Simulation summary

Experimentally, Ba3(AsO4)2 (R-3m) has a volume of 15.63 Å³/atom (diffraction). r²SCAN gives Ba3(AsO4)2 in R-3m an atomic volume of 15.8 Å^3/atom.

r²SCAN gives monoclinic CaV$_{2}$O$_{6}$ in C2/m a self-trapping energy E$_{ST}$ for electrons of 0.58 eV, a self-trapped electron level depth of 1.39 eV and an electron hopping activation energy E$_{a}$ of 0.16 eV.

r²SCAN+rVV10 gives Rb2Ta3S6 in P-62m (no spin) an E$_{f}$ of -1.40 eV/atom.

r²SCAN+U predicts that rhombohedral La$_{8}$Co$_{3}$Ga$_{5}$O$_{24}$ in R$\bar{3}$ has a total magnetic moment per atom of 0.00 μ_B/atom.

an optimally tuned hybrid (PBE-based, with a spin-orbit correction) predicts that trigonal Li$_{2}$ZrF$_{6}$ in P$\bar{3}$1m has an offset of the lowest direct gap above the band gap, calculated with the optimally tuned hybrid of 0.11 eV.

VASP (PBE, half hole) predicts that Cl–Si(O)–CH2–Si–Br dimers at +1% strain has a 2p core-level shift (CLS) of the right-hand silicon atom of 0.83 eV.

r²SCAN gives a hexagonal NaReN$_{2}$(0001) slab in P6$_{3}$/mmc a γ$_{surf}$ of 1.24 J/m².

r²SCAN gives rhombohedral RbTlO$_{2}$ in R$\bar{3}$m a self-trapped hole (STH) binding energy of 0.21 eV and a STH level depth of 0.63 eV.

r²SCAN+rVV10 gives tetragonal ThCuAsO in P4/nmm an E$_{f}$ of -2.14 eV/atom.

PBE gives the (110) surface of MgAgAs in F-43m a γ$_{surf}$ of 0.54 J/m².

r²SCAN predicts that tetragonal PrMgGe in P4/nmm has an E$_{f}$ of -0.69 eV/atom.

r²SCAN gives tetragonal La$_{2}$MgCu$_{2}$ in P4/mbm an E$_{f}$ of -0.18 eV/atom.

r²SCAN predicts that tetragonal TbRhSi$_{3}$ in I4mm has a theoretical density of 6.82 g cm⁻³, a decomposition energy ΔE$_{d}$ (compound minus competing phases) of 8 meV per atom and a D(E$_{F}$) of 0.29 per eV per atom.

r²SCAN gives a tetragonal PrGaSi(110) slab in I4$_{1}$md a γ$_{surf}$ of 1.07 J/m².

r²SCAN gives a hexagonal AcMgSi(10$\bar{1}$2) slab in P6$_{3}$/mmc a WF of 3.32 eV.

r²SCAN predicts that trigonal Na$_{3}$Ce$_{2}$Th in P$\bar{3}$m1 (remark: the magnetic order is undecided) has a maximum on-site magnetic moment of 1.16 Bohr magnetons, a magnetization of 0.16 T, a magnitude of the spin polarization at the Fermi level of 24 % and a magnetic energy difference ΔE = E$_{other}$ − E$_{FM}$ (lowest-energy other order) of 0.0 meV per magnetic atom.